sodium zirconium fluoride Na3ZrF8 in Cmcm / SevenNet-l3i5+D3(BJ) (machine-learned potential) / bulk modulus B 30 GPa
barium strontium indium oxide BaSrIn2O5 in Cc / GGA-PBE / bulk modulus B 93 GPa
MgHg5Se3Te3 in P3m1, in the MgCd5Se3Te3 lattice / PET-OMat-S (machine-learned potential) / bulk modulus B 41 GPa
magnesium lead selenide MgPbSe2 in R-3m / MACE-MPA-0 (machine-learned potential) / bulk modulus B 52 GPa
hafnium tungsten molybdenum nitride Hf2WMoN4 in P4mm / PET-OMat-S (machine-learned potential) / bulk modulus B 289 GPa
In4SbP3 in P-43m / GFN1-xTB (tight binding) / bulk modulus B 62 GPa
Sn2SSe in R-3m, in the Pb2SSe lattice / MACE-MPA-0 (machine-learned potential) / bulk modulus B 35 GPa
silver iodide Ag2I3 in R-3c / PET-MAD-S 1.6 (machine-learned potential) / bulk modulus B 31 GPa
tetragonal tungsten disilicide / GGA-PBE / bulk modulus B 219 GPa [experiment: bulk modulus 222 GPa]
Ag2CuAl2 intermetallic in R3m / EAM (force field) / bulk modulus B 105 GPa
cobalt in Fm-3m / GGA-PBE / bulk modulus B 224 GPa [experiment: bulk modulus 182 GPa (300 K)]
CeRhAg2In3 intermetallic in P-4m2 / MACE-MPA-0 (machine-learned potential) / bulk modulus B 60 GPa
Al4NP2As in R3m / MACE-MPA-0 (machine-learned potential) / bulk modulus B 96 GPa
AlN in Fm-3m / PET-MAD-S 1.6 (machine-learned potential) / bulk modulus B 230 GPa [experiment: bulk modulus 295 GPa (powder, diamond anvil cell equation of state)]
Nb4CN3 in R-3m / PET-OMAD-S (machine-learned potential) / bulk modulus B 285 GPa
Ti3CN2 in C2/m / PET-OMat-S (machine-learned potential) / bulk modulus B 255 GPa
indium monotelluride in C2/m / PBE+D3(BJ) / bulk modulus B 31 GPa [experiment: InTe (I4/mcm): bulk modulus 28.7 GPa (high-pressure diffraction)]
tungsten trisulphide in Pm-3m / GGA-PBEsol / bulk modulus B 104 GPa
Pb2BiTaO6 in R-3 / GGA-PBE / bulk modulus B 104 GPa
tantalum aluminum boride TaAlB4 in Pmmm / GGA-PBE / bulk modulus B 243 GPa
wurtzite SiGe in P6_3mc / Tersoff (force field) / bulk modulus B 86 GPa
face-centered cubic gold / TPSS / bulk modulus B 165 GPa [experiment: bulk modulus 171 GPa (isothermal)]
Mg2LaTaO6 in R-3 / MACE-MPA-0+D3(BJ) (machine-learned potential) / bulk modulus B 151 GPa
potassium cadmium arsenide K5Cd2As3 in I4/mmm / PET-OMat-S (machine-learned potential) / bulk modulus B 21 GPa